Computed values

We ran r2SCAN+SOC on the (100) surface of Nb4CN2 (space group I-4m2) (8.8 Å film) and found that its electron work function is 3.2 eV. We ran GGA-PBEsol on neutral nitrogen in an interstitial position in hcp palladium (space group P6₃/mmc, #194) (36-atom cell, from the pure elements) and found that its formation energy is 0.8 eV. We ran GGA-PBE on PtPdSi2 (space group P21/m) and found that its volume per atom is 15 Å3/atom. When Si₃GeSn₂ (space group Imm2, #44) is calculated with DFT-LDA (remark: doubtful: it includes the strain energy of another functional's geometry), the E_form is 0.1 eV atom⁻¹. When CsNiCl3-type cesium cadmium tribromide(101̄0) surface (6.6 Å film) is calculated with revTPSS, the E_vac − E_CBM is 2.3 eV. When phosphorus substituting for selenium in 1T-platinum(IV) selenide (8.33% P) is calculated with r2SCAN+D3(BJ), the lattice constant a is 3.738 Å, the unit-cell edge length c is 4.985 Å, the average distance from the impurity site to the 3 nearest atoms is 2.383 Å and the per-atom volume change ΔV/V_0 is -3.944 %. When a neutral nitrogen-site vacancy (site 2 of 2) in beta-trisilicon tetranitride (28-atom cell) is calculated with GGA-PBE, the total spin moment per cell is 1 μ_B and the highest spin moment of any atom is 0.268 μ_B. We ran GGA-PBEsol on a neutral magnesium-site vacancy in MgSc (space group R3̄m, #166) (32-atom cell) and found that its average DOS within approximately ±0.4 eV of the Fermi level is 1.172 states/eV per atom. We ran HSE06@PBE on a (100)-oriented surface of argutite (germanium(IV) oxide) (11.2 Å film) and found that its ionization potential is 9.7 eV. When InScGaAlO₆ (space group R3, #146) is calculated with GGA-PBEsol, the E_form is -2.5 eV atom⁻¹. We ran rev-vdW-DF2 on a sheet of TiSnSe4 (space group C2/m) (1 layer) and found that its electron work function is 6.0 eV. We ran GGA-PBE on a neutral Ta vacancy in TiTaAlC (space group P-3m1) (32-atom cell, from the pure elements) (remark: doubtful: it includes the strain energy of another functional's geometry) and found that its formation energy is 3.9 eV. In the lab, WC (P-6m2) shows a mean surface energy of 2.8 J/m². We ran GGA-PBEsol on a (101̄0)-oriented surface of WC (tungsten monocarbide) (space group P6₃/mmc, #194) (12.6 Å film) (remark: doubtful: it includes the strain energy of another functional's geometry) and found that its surface energy is 2.9 J/m2. We ran GGA-PBEsol on a neutral N interstitial in CrB-type CaSi (space group Cmcm) (32-atom cell) and found that its maximum host-atom displacement is 0.230 Å. We ran GGA-PBE on the (010) surface of MgCdZn2Te4 (space group Cm) (9.0 Å film) and found that its ionization potential is 5.4 eV. We ran r²SCAN on Ta₂NbC₃(001) surface (space group Immm, #71) (9.4 Å film) and found that its surface energy is 3.5 J/m2. When ordered Sc₀.₈In₀.₂N (space group R3̄m, #166) is calculated with TPSS, the theoretical largest eigenvalue gap in the neighborhood of the Fermi level is 0.456 eV and the theoretical energy gap between occupied and unoccupied states is 0.456 eV. When a neutral hafnium-site vacancy in rock salt hafnium(IV) carbide (space group Fm3̄m, #225) (32-atom cell) is calculated with r²SCAN, the average DOS within approximately ±0.4 eV of the Fermi level is 0.233 states/eV per atom. We ran PBE+D3 on ordered Na₀.₇₅Li₁.₂₅Se (space group P4̄3m, #215) and found that its hole eff. mass (directional harmonic avg.) is 0.701 mₑ. We ran HSE on Cd₂GeSiO₆ (space group P2₁/c, #14) and found that its theoretical bandgap energy is 3.7 eV. When a neutral titanium-site vacancy (site 1 of 3) in ordered Hf₀.₅Ti₀.₅N (space group C2, #5) (36-atom cell, from the pure elements) is calculated with GGA-PBEsol (remark: doubtful), the formation energy is 2.9 eV. When arsenic substituting for silicon (site 2 of 3) in Ir₂Pt₂GeSi₃ (space group Pm, #6) (8.33% As) is calculated with DFT-LDA, the average DOS within approximately ±0.4 eV of the Fermi level is 0.189 states/eV per atom. We ran GGA-PBEsol on Ga₂ScAlP₄ (space group I2₁2₁2₁, #24) and found that its volume per atom is 22 Å3/atom. When Sc₂Sb₂SeTe₅(010) surface (space group Cm, #8) (4.0 Å film) is calculated with GGA-PBE, the E_vac − E_CBM is 4.0 eV. In experiments on Ta2Si (I4/mcm), a = 6.145, c = 5.029 Å (tetragonal). We ran GGA-PBE on Ta2Si (space group I4/mcm) and found that its lattice constant a is 6.192 Å and its unit-cell edge length c is 5.085 Å. When Mg₄SnGeSi₂O₁₂ (space group P1, #1) is calculated with SevenNet-l3i5 (machine-learned potential), the polycrystalline shear modulus in the Voigt-Reuss-Hill approximation is 38.09 GPa, the Young's modulus (Voigt–Reuss–Hill average) is 99.57 GPa, the max. Γ phonon freq. (computed cell) is 984.5 cm-1, the Poisson's ratio (Hill) is 0.307, the polycrystalline longitudinal sound velocity is 6.158 km/s and the transverse elastic wave velocity in the polycrystal is 3.248 km/s. When NaTh₃ (space group Pm3̄m, #221) is calculated with PET-OMat-S (machine-learned potential), the B_0 is 44 GPa. Measurements on AlCo (Pm-3m) find a bulk modulus of 162 GPa. We ran r²SCAN on β-AlCo and found that its B_0 is 199 GPa. When NaCaLaI₆(112̄0) surface (space group P312, #149) (7.9 Å film) is calculated with GGA-PBE, the surface energy is 0.1 J/m2. When ordered Rb₀.₅K₀.₅Cl(112̄0) surface (space group R3̄m, #166) (9.0 Å film) is calculated with PBE0@PBE, the ionization potential is 7.2 eV. When the (001) surface of PtGa (space group P213) (7.5 Å film) is calculated with GGA-PBE, the surface energy is 1.0 J/m2. We ran GGA-PBEsol on CsRbGeF6 (space group F-43m) (remark: doubtful: it includes the strain energy of another functional's geometry) and found that its E_form is -2.8 eV atom⁻¹.